DFT results

crystal & space group & case & observed & theory & bulk modulus [GPa] \\
\hline
NiPdAl$_{2}$ intermetallic & P2$_{1}$/m & - & - & SevenNet-0 (machine-learned potential) & 152 \\
cubic perovskite AgMgF$_{3}$ & Pm-3m & - & - & DFT-LDA & 116 \\
rock salt TaC & - & - & bulk modulus = 283 GPa (rock salt, single crystal, from measured single-crystal elastic constants) & PBE+SOC & 325 \\
SnTe (tin telluride) & P6$_{3}$/mmc & initialized in the NiAs-type phase & SnTe (Fm-3m): bulk modulus = 37.8 GPa (isotropic average of measured elastic constants) & r2SCAN meta-GGA & 40 \\